Task: estimate the PBE+rVV10L result for rock salt PbSe (remark: without LO-TO splitting).
Answer: highest zone-center phonon frequency 48 cm-1
Experiment gives it a zone-centre TO phonon of 44 cm⁻¹ (300 K).

Q: What does MACE-MPA-0+D3(BJ) (machine-learned potential) give for CuAu-ordered GaAlN2 in P-4m2 (-2% biaxial strain in the (001) plane) (remark: without LO-TO splitting)?
A: The highest zone-center phonon frequency is 740 cm-1.

Task: estimate the SCAN result for Au₃Cd in Pm3̄m, No. 221 (remark: without LO-TO splitting).
Answer: highest zone-center phonon frequency 145 cm-1

Q: What does PBE give for Ba3LaPb2 in Immm (remark: without LO-TO splitting)?
A: The highest zone-center phonon frequency is 100 cm-1.

Task: estimate the PBE result for rock salt NaBr in Fm3̄m, No. 225 (+1.2% equibiaxial strain in (001)) (remark: without LO-TO splitting).
Answer: highest zone-center phonon frequency 135 cm-1
Measurements on NaBr (Fm-3m) find a highest zone-centre phonon of 135 cm⁻¹ (film, far-infrared transmission).

Q: What does LDA give for GaAlAs₂ in P3m1, No. 156 (remark: without LO-TO splitting)?
A: The highest zone-center phonon frequency is 361 cm-1.

Q: What does MACE-MPA-0 (machine-learned potential) give for LaGa₂ in P6/mmm, No. 191 (remark: without LO-TO splitting)?
A: The highest zone-center phonon frequency is 223 cm-1.

Task: estimate the PBEsol result for Ba₂CaWO₆ in I4/m, No. 87 (+1.2% equibiaxial strain in (110)) (remark: without LO-TO splitting).
Answer: highest zone-center phonon frequency 802 cm-1
In the lab, unstrained Ba2CaWO6 (I4/m) shows a highest zone-centre phonon of 834 cm⁻¹ (powder, Raman).

Q: What does LDA give for NaLi5As2 in P3m1 (remark: without LO-TO splitting)?
A: The highest zone-center phonon frequency is 451 cm-1.

Task: estimate the SevenNet-l3i5 (machine-learned potential) result for hcp Os (+2% equibiaxial strain in (112̄0)) (remark: without LO-TO splitting).
Answer: highest zone-center phonon frequency 177 cm-1

Q: What does PBEsol give for cubic Si₃N₄ (remark: without LO-TO splitting)?
A: The highest zone-center phonon frequency is 953 cm-1.
As measured, Si3N4 (P63/m) has a highest zone-centre phonon of 1047 cm⁻¹ (Raman).

Task: estimate the BLYP result for wurtzite AlP (-2% strain applied along the [11̄00] axis) (remark: without LO-TO splitting).
Answer: highest zone-center phonon frequency 422 cm-1

Q: What does rVV10 give for ZrPtS₄ in C2/m, No. 12 (+0.8% strain applied along the [001] axis) (remark: without LO-TO splitting)?
A: The highest zone-center phonon frequency is 329 cm-1.

Task: estimate the PBEsol result for Nowotny–Juza LiZnN (+1.6% biaxial (110) strain at constant perpendicular cell length) (remark: without LO-TO splitting).
Answer: highest zone-center phonon frequency 470 cm-1

Q: What does Stillinger-Weber (force field) give for Hg₂SeTe in R3m, No. 160 (at a pressure of 6 GPa) (remark: without LO-TO splitting)?
A: The highest zone-center phonon frequency is 230 cm-1.

Q: What does GFN1-xTB (tight binding) give for SiGe in I4̄m2, No. 119 (-0.8% equibiaxial strain in (001)) (remark: without LO-TO splitting)?
A: The highest zone-center phonon frequency is 439 cm-1.
Measurements on Si0.5Ge0.5 (diamond-type random alloy, Fd-3m) find a highest zone-centre phonon of 490 cm⁻¹ (film, 300 K, Raman scattering).